Crystal & Space group & Case & Method & Remark & Result & experimental value \\
\hline
InGaSe3 & R3m & - & PBE+D3(BJ) & - & computed minimum direct band gap 0.416 eV & - \\
NiAs-type nickel selenide & - & (10$\bar{1}$0) surface, 9.5 Å film & BLYP & - & density of states N(E) averaged over approximately E$_F$ ± 0.2 eV 0.857 states/eV per atom & - \\
RuAsN & Pmn21 & - & MACE-MPA-0 (machine-learned potential) & - & cell volume per atom 13 A^3/atom & - \\
MgNSe$_3$ & No. 148 & - & rev-vdW-DF2 & doubtful: it includes the strain energy of another functional's geometry & formation enthalpy -0.1 eV atom⁻¹ & - \\
ZrHf$_2$S$_5$Te & No. 8 & 2D sheet, 1 layer & PBE+D3(BJ) & - & formation enthalpy -1.5 eV atom⁻¹ & - \\
Mo$_3$Se$_5$S & - & 2D sheet & PBE & doubtful & conduction band minimum below the vacuum level 4.0 eV & - \\
Mn2Co21B6 & Fm-3m & Fe substituting for Co (12-fold site), 1 in 21 & PBEsol & doubtful & density of states N(E) averaged over approximately E$_F$ ± 0.4 eV 1.173 states/eV per atom; spin polarization near E$_F$ -23.39 %; net magnetic moment of the simulation cell (spin only) 26.3 Bohr magnetons & - \\
Al$_2$GaLi$_3$O$_6$ & No. 12 & neutral vacancy on the Li sublattice (site 1 of 2), 36-atom cell & PBE+D3 & - & net magnetic moment of the simulation cell (spin only) 0.991 Bohr magnetons; largest local spin magnetic moment μ$_{spin}$ 0.108 Bohr magnetons & - \\
Zn2SSe & P-4m2 & neutral Cu interstitial, 32-atom cell, from the pure elements & revPBE & doubtful: it includes the strain energy of another functional's geometry & E$_f$ 3.2 eV & - \\
Al$_2$GaSb$_3$ & No. 119 & Se incorporated on the Sb sublattice (next to 4 Al), 1 in 15 & SevenNet-0+D3(BJ) (machine-learned potential) & - & substitutional energy -1.0 eV & - \\
Co2PBr & P-6m2 & (11-20) surface, 4.8 Å film & LDA & - & density of states N(E) averaged over approximately E$_F$ ± 0.2 eV 0.802 states/eV per atom; spin polarization near E$_F$ -43.91 %; largest local spin magnetic moment μ$_{spin}$ 1.002 Bohr magnetons & - \\
TaWC2 & P4/mmm & - & PW91 & - & density of states N(E) averaged over approximately E$_F$ ± 0.4 eV 0.394 states/eV per atom & - \\
TaVSe$_4$ & No. 65 & (010) surface, 8.9 Å film & PBE & - & mean nearest-neighbor separation 2.475 Å; slab thickness d between the centres of the outermost atoms 8.418 Å; minimum distance between any two atoms 2.420 Å & - \\
tetrataenite (FeNi) & - & - & PBEsol & - & density of states N(E) averaged over approximately E$_F$ ± 0.2 eV 0.626 states/eV per atom; ⟨v$_F$⟩ 4.536 10⁵ m/s; spin polarization near E$_F$ -27.62 %; largest local spin magnetic moment μ$_{spin}$ 2.530 Bohr magnetons & FeNi (alloy, Fm-3m): ordered moment = 2.6 μB (for Fe, neutron diffuse scattering) \\
Mo$_3$W & No. 166 & (0001) surface, 3.7 Å film & PBE & - & WF 4.1 eV & - \\
GeCSi6 & Cm & (010) surface, 5.6 Å film & PBE & - & WF 4.8 eV & - \\
AlIr$_3$ & No. 221 & neutral Al antisite on the Ir site, 32-atom cell & LDA (VWN) & - & density of states N(E) averaged over approximately E$_F$ ± 0.4 eV 0.931 states/eV per atom & - \\
cubic diamond (carbon) & - & substitutional Si, 1 in 54 & PBE+D3(BJ) & - & computed largest eigenvalue gap in the neighborhood of the Fermi level 3.912 eV; computed energy separation between the highest filled and lowest empty states 3.912 eV & undoped C (diamond, Fd-3m): band gap = 5.4 eV (0 K) \\
Pd$_2$CaGe$_2$ & No. 139 & Hf incorporated on the Ca sublattice, 1 in 5 & r²SCAN & - & substitutional energy 1.6 eV & - \\
GaAl2P3 & Imm2 & - & PBE & - & cell parameter a 3.895 Å; b-axis length 11.68 Å; unit cell dimension c 5.504 Å; mass density 2.873 g/cm³; mean nearest-neighbor separation 2.383 Å; minimum distance between any two atoms 2.381 Å & - \\
Ga$_2$Au & No. 225 & (111) surface, 3.5 Å film & PBEsol & - & mean nearest-neighbor separation 2.552 Å; slab thickness d between the centres of the outermost atoms 1.167 Å; minimum distance between any two atoms 2.552 Å & - \\
In$_2$BAlN$_4$ & No. 82 & - & PBE0+D4 & - & computed minimum direct band gap 3.334 eV & - \\
InGaN2 & Pmc21 & (010) surface, 17.7 Å film & PBEsol+D3(BJ) & - & computed bandgap 0.4 eV & In0.5Ga0.5N (alloy, wurtzite, P63mc): band gap = 1.75 eV (film, 295 K, optical absorption) \\
In$_6$SbAs$_2$P$_3$ & No. 157 & (10$\bar{1}$0) surface, 6.5 Å film & PET-MAD-S 1.6 (machine-learned potential) & - & surface energy per unit area 0.6 J/m^2 & - \\
α-PbMgNa$_2$ & - & - & HSE06 & - & computed bandgap 0.0 eV & band gap = 0 eV (metallic, no gap) \\
B2 RuHf & - & (110) surface, 4.5 Å film & PBE & - & density of states N(E) averaged over approximately E$_F$ ± 0.2 eV 0.639 states/eV per atom & - \\
AlScN$_2$ & - & (110) thin film, about 8 Å thick ({100} on the underlying cubic axes) & RPBE & - & valence band maximum below the vacuum level 3.4 eV & - \\
CoMnCaP$_2$ & No. 119 & neutral Co antisite on the Mn site, 25-atom cell, from the pure elements & MACE-MPA-0 (machine-learned potential) & - & E$_f$ 0.1 eV & - \\
Zr$_4$LuLa$_3$O$_{14}$ & No. 166 & - & SevenNet-l3i5 (machine-learned potential) & - & bulk elastic modulus 158 GPa & - \\
Al$_4$Ba & No. 139 & (100) surface, 9.0 Å film & PBEsol & - & surface energy per unit area 0.9 J/m^2 & - \\
AlAuTe$_2$ & No. 160 & - & vdW-DF-cx & - & density of states N(E) averaged over approximately E$_F$ ± 0.2 eV 0.194 states/eV per atom; ⟨v$_F$⟩ 3.678 10⁵ m/s & - \\
In$_2$SrP$_2$ & No. 194 & (11$\bar{2}$0) surface, 4.1 Å film & PBE & - & surface energy per unit area 0.5 J/m^2 & - \\